DFT results

- ordered W1.5Mo0.5CrN3 (R3, no. 146): DFT-PBE D(E) averaged from about 0.4 eV below to about 0.4 eV above EF 0.616 states/eV per atom
- NbMo3S8 (Pmm2), In substituting for Mo (site 1 of 3), 1 in 6: revTPSS (remark: doubtful) D(E) averaged from about 0.4 eV below to about 0.4 eV above EF 0.486 states/eV per atom
- spinel CdCr2Se4 (Fd-3m), neutral Se interstitial, 28-atom cell, from the pure elements: DFT (LDA) (remark: doubtful: it includes the strain energy of another functional's geometry) formation enthalpy 1.52 eV
- BiFe2AlO6 (R3, no. 146), neutral Fe interstitial (Fe_i), 40-atom supercell, referenced to the pure elements: DFT-PBE formation enthalpy 1.29 eV
- ordered LiMg0.75Hg0.25 (Im-3m, no. 229): MACE-MPA-0 (machine-learned potential) bulk elastic modulus 24 GPa
- magnesia, (110) slab, 13.5 Å thick: DFT-PBE average nearest-neighbor distance 2.077 Å, distance between the top and bottom atomic planes of the slab 11.94 Å, minimum atomic pair distance r_min 2.019 Å
- CrFeTe2 (P-3m1, no. 164), (10-10) slab, 6.9 Å thick: DFT-PBE (remark: doubtful: it includes the strain energy of another functional's geometry) specific surface energy 0.50 J m-2
- orthorhombic germanium monoselenide, 2D form, 3 monolayers: DFT (LDA) cleavage energy Ecl 0.46 J m-2
- Fe3Co4In (Pmmm, no. 47): DFT-r2SCAN calculated band-gap energy 0.00 eV
- NiCu2Al (F-43m, no. 216): DFT-r2SCAN E_f -0.27 eV/atom
- D022-TiGa3, (100) slab, 5.7 Å thick: DFT-PBE D(E) averaged from about 0.2 eV below to about 0.2 eV above EF 0.882 states/eV per atom
- RbHg2 (Imma, no. 74): DFT-PBE (remark: doubtful: it includes the strain energy of another functional's geometry) E_f -0.25 eV/atom
- Sn2TeS2Se (Cm): PBE+D3(BJ) cell volume per atom 25.4 A^3/atom
- Ta2NbC3 (P-62m, no. 189), (10-11) slab, 5.0 Å thick: optB88-vdW (remark: doubtful) D(E) averaged from about 0.2 eV below to about 0.2 eV above EF 0.107 states/eV per atom
- gallium(III) arsenide (Cmc21, no. 36), neutral As vacancy (VAs), 32-atom supercell at +1% equibiaxial strain parallel to (10-10), As-rich growth conditions: DFT-r2SCAN (remark: doubtful: it includes the strain energy of another functional's geometry) formation enthalpy 3.67 eV
- scheelite lanthanum niobate: MACE-MPA-0 (machine-learned potential) cell volume per atom 14.5 A^3/atom [observed: LaNbO4 (C2/c): volume = 13.85 Å³/atom (diffraction)]
- ordered In0.8Al0.2P0.6As0.4 (Cm, no. 8), (010) slab, 8.3 Å thick: DFT-PBEsol VBM depth below vacuum 5.24 eV
- ordered CoGe0.25Si0.75 (R3, no. 146): DFT-PBE lattice parameter a 6.336 Å, c-axis lattice parameter 7.819 Å
- Ti3CrN4 (P4/mmm, no. 123), N-site Cl (ClN) (next to 6 Ti), 1 of 16 replaced: DFT-r2SCAN lattice parameter a 3.032 Å, c-axis lattice parameter 8.533 Å, mean dopant–neighbour distance over the 6 closest atoms 2.390 Å, per-atom volume change ΔV/V0 4.296 %
- cadmium(II) oxide (Fm-3m, no. 225): MACE-MPA-0 (machine-learned potential) longitudinal wave velocity of the polycrystalline aggregate 4.779 km s⁻¹, vt (polycrystal) 2.318 km s⁻¹, θD from elastic constants 324.9 K [observed: Debye temperature = 255 K (NaCl structure, diffraction, divalent-ion scattering factors, X-ray Debye-Waller factors)]
- Ti2HfCN2 (I4mm, no. 107), neutral Hf vacancy (VHf), 30-atom supercell: DFT-PBEsol average outward breathing displacement of the defect's nearest neighbours 0.085 Å, max. displacement of host atoms 0.129 Å
- SnTiO4 (P312, no. 149): LDA+U (remark: doubtful: it relaxed to a cell whose proportions differ from the given one's by over 8%) cell volume per atom 22.1 A^3/atom
- Ti2InN3 (P-3m1, no. 164), N-site C (CN) (next to 3 In and 3 Ti), 1 of 12 replaced: DFT-PBE (remark: doubtful: it includes the strain energy of another functional's geometry) substitutional energy 2.14 eV
- HfTi5N6 (C2/m), (100) surface, 13.5 Å film: DFT-r2SCAN (remark: doubtful: it includes the strain energy of another functional's geometry) specific surface energy 2.95 J m-2
- FeAl2O4 (Fd-3m): DFT-PBE (remark: doubtful) D(E) averaged from about 0.4 eV below to about 0.4 eV above EF 0.393 states/eV per atom
- Ti2NiSn (Ama2, no. 40): DFT-r2SCAN E_f -0.25 eV/atom
- ordered Sc0.5In0.125Al0.25Ga0.125N (P2/m, no. 10), Al-site Zn (ZnAl), 1 of 4 replaced: DFT-PBEsol lattice parameter a 5.400 Å, cell length b 3.093 Å, c-axis lattice parameter 10.29 Å, mean dopant–neighbour distance over the 6 closest atoms 2.222 Å, per-atom volume change ΔV/V0 0.976 %
- Ba2Sr3Ta2Nb2O15 (P3m1, no. 156): DFT-PBEsol me* 0.76 m0
- HfSeTe (P3m1, no. 156), neutral Hf vacancy (VHf), 27-atom supercell, referenced to the pure elements: MACE-MPA-0 (machine-learned potential) (remark: doubtful: it includes the strain energy of another functional's geometry) formation enthalpy 4.53 eV
- ordered In0.5Al0.5N (Pmc21, no. 26): GLLB-SC me* 0.22 m0
- BiSb3Te6 (Cm, no. 8), 2D form, 1-layer: PBE+D3(BJ) EA 4.20 eV
- SnSi2CGe2 (Imm2, no. 44), (010) slab, 3.8 Å thick: DFT (LDA) specific surface energy 0.95 J m-2